Calculated properties

Q: What does PBEsol give for rhombohedral Sr2Cu2Hg [R-3m] (wavelength: 555, thickness: 10)?
A: The b* color value (+ yellow, − blue) is 13, the metric chroma (C*) is 14, the solar absorptivity of a planar surface is 33 %, the luminous transmittance in daylight (10 nm film) is 48 %, the photon-energy span of the hyperbolic band is 0.00 eV and the absolute reflectance anisotropy between polarizations at 555 nm is 14 points.

Q: What does PBEsol, quasi-harmonic to first order give for cristobalite-type BPO4 [I-4]?
A: The PBEsol coefficient of linear thermal expansion (CLTE) at 300 K, averaged over the three axes is 6.5 10⁻⁶/K, the linear thermal expansivity α averaged from 300 K to 1000 K using the PBEsol functional is 8.8 10⁻⁶/K, the GGA-PBEsol mean Grüneisen coefficient at 300 K is 0.49, the a-axis thermal expansion coefficient at 300 K (PBEsol) is 10.3 10⁻⁶/K, the PBEsol thermal expansion coefficient of lattice parameter b at T = 300 K is 10.3 10⁻⁶/K and the PBEsol linear thermal expansion coefficient along the c axis at 300 K is -1.1 10⁻⁶/K.
In the lab, it shows a linear thermal expansion coefficient of 9 10⁻⁶/K (298 to 1273 K), a linear thermal expansion coefficient of 12.9 10⁻⁶/K (powder, in the basal plane, 298 to 1173 K, high-temperature X-ray diffraction) and a linear thermal expansion coefficient of 2.1 10⁻⁶/K (low-cristobalite type, along c, 298 to 1173 K, powder XRD).

Q: What does HSE06 give for trigonal LaGaGeI [P-3m1]?
A: The calculated bandgap is 0.7 eV.

Q: What does PBE0 give for Ca(OH)F [P21/m]?
A: The calculated minimum direct band gap is 7.34 eV and the volumetric mass density is 2.74 g/cm^3.

Q: What does r2SCAN give for trigonal Sc3N2S [P-3m1]?
A: The ρ(300 K) is 16 μΩ·cm.

Task: estimate the r2SCAN result for hexagonal NbSeBr [P63mc].
Answer: hole effective mass in the heaviest direction 1.15 m_0, energy separation to the next band at the valence band maximum 0.56 eV, minimum interband spacing to the next-higher band over near-edge electron states 0.45 eV, minimum splitting between the top two valence bands near the VBM 0.25 eV and mean intralayer effective mass of holes with the r²SCAN functional 1.15 m_0

Task: estimate the r2SCAN result for SrCd2Sb2 [P-3m1].
Answer: volumetric mass density 6.00 g/cm^3, signed distance to the hull of all other phases (positive above) -66 meV/atom and atomization energy per atom 2.46 eV per atom

Q: What does r2SCAN give for tetragonal NaAlSi3O8 [P-4]?
A: The static dielectric constant is 5.
As measured, NaAlSi3O8 (phase not stated) has a static permittivity of 5.5 (ceramic, microwave frequency).

Task: estimate the derived from G₀W₀@r2SCAN (with r2SCAN's spin-orbit coupling added) result for MgIn2SnP4 [P-42m].
Answer: calculated absolute offset from 1.7 eV of the G₀W₀ energy gap E_g including spin-orbit interaction 0.12 eV

Q: What does r2SCAN+U give for monoclinic NiCoOF3 [Cm]?
A: The calculated minimum direct band gap is 2.15 eV.

Task: estimate the r2SCAN result for P2S [Imm2] (temperature: 300).
Answer: fractional four-phonon contribution to the inverse lifetime of heat-carrying phonons at 300 K from Boltzmann transport theory at the r2SCAN level 10 % and phonon MFP at 50% of cumulative κ_L at 300 K from the Boltzmann transport equation with r2SCAN 40.8 nm

Task: estimate the r2SCAN result for rhombohedral CdMo6Se8 [R-3].
Answer: volume per atom 21 Å3/atom

Q: What does HSE06 give for orthorhombic Li2CO3 [Cmc21]?
A: The calculated bandgap is 7.3 eV.
When Li2CO3 (C2/c) is measured, the optical gap is 7.5 eV (roughly, between 7.1 and 7.6 eV by the onset's assumed shape, at 295 K, by reflection electron energy loss spectroscopy).

Q: What does HSE06 give for monoclinic Ag2Cr2O7 [C2/m]?
A: The calculated bandgap is 1.9 eV.

Q: What does r2SCAN+rVV10 give for tetragonal PbCrO4 [I41/amd]?
A: The volumetric mass density is 5.83 g/cm^3, the signed distance to the hull of all other phases (positive above) is 18 meV/atom and the atomization energy per atom is 4.82 eV per atom.
As measured, PbCrO4 (P21/c) has a cohesive energy of 2519.2 kJ/mol (298 K). As measured, PbCrO4 (crocoite, P21/c) has a density of 6.1 g/cm³.

Q: What does HSE06 give for trigonal CaNb2O6 [P-31m]?
A: The net magnetic moment μ is 0.0 Bohr magnetons per atom.